tetragonal ZrO2, -1.5% [110] uniaxial strain; GGA-PBEsol; computed smallest direct gap 4.047 eV; vs observed: ZrO2 (tetragonal, P42/nmc): smallest direct gap = 5.87 eV (film, nanostructure, 5 nm layers in Al2O3 nanolaminate, Al2O3 absorption subtracted, optical transmission and reflection)
alpha-Fe, (111) plane strained biaxially by +4.5%; LDA; volume 11.3 Å³/atom; vs observed: unstrained Fe (Im-3m): volume = 11.64 Å³/atom (10 K, diffraction)
tetragonal Ge5Sn (space group I-4m2); GGA-PBE (remark: doubtful); density of states within about 0.2 eV of the Fermi level 0.041 states/eV per atom
cubic Al2PtTi (space group Fm-3m), uniaxial [110] strain of +1%, laterally clamped; AM05; computed band gap 0.00 eV
zinc-blende AlP, (110) plane strained biaxially by +1.6%; MACE-MPA-0 (machine-learned potential); volume 21.1 Å³/atom
V3Sb (space group Pm-3n), on the lattice of Ta3Sb; GGA-PBE (remark: doubtful); density of states within about 0.2 eV of the Fermi level 0.867 states/eV per atom
rock-salt LuSe (space group Fm-3m); PET-OMAD-S (machine-learned potential) (remark: without LO-TO splitting); highest zone-center phonon frequency 145 cm-1
orthorhombic Mg3CaH8 (space group Immm); MACE-MPA-0 (machine-learned potential); volume 11.3 Å³/atom
cubic Ge5C3 (space group P-43m); PW91; lowest optical phonon at the zone centre (negative if imaginary) 136.7 cm⁻¹
cubic Zr3Ce (space group Pm-3m); revPBE; density of states at the Fermi level 1.950 states/eV per atom; mean Fermi velocity 2.998 10⁵ m/s
SrCaZr2O6 (space group P4/mmm); r²SCAN; mean electron effective mass 0.52 m_e
orthorhombic AlLaO3 (space group Imma), under an applied pressure of 4 GPa; GGA-PBEsol; volume 10.6 Å³/atom; vs observed: AlLaO3 (Pm-3m) at ambient pressure: volume = 11.11 Å³/atom (diffraction)
TiPd4AlI2 (space group Imm2), -1.2% biaxial strain in the (001) plane; PBE+D3(BJ); longest distance from Pd to its first shell of neighbours 2.918 Å; strain normal to the (001) plane 1.792 %
trigonal Sn3Si3C4Ge2 (space group P3m1), -1.5% [1-100] uniaxial strain; rev-vdW-DF2; lattice constant a 3.321 Å; lattice constant c 20.68 Å; density 5.276 g/cm³; mean distance to the nearest neighbour 2.112 Å; shortest distance from C to its first shell of neighbours 1.881 Å; longest distance from C to its first shell of neighbours 2.176 Å
In2GaAs2Sb (space group P3m1), on the lattice of In2GaP2Sb; GGA-PBE; density of states within about 0.2 eV of the Fermi level 0.061 states/eV per atom
Nb3Ir3SnGeSi2 (space group Pm); rev-vdW-DF2; volume 17.5 Å³/atom